With PBEsol, we obtain for YF3 [P-3m1] (remark: doubtful) a mean atomic volume of 14 Å3/atom. Measurements on YF3 (Pnma) find a volume of 11.96 Å³/atom (diffraction).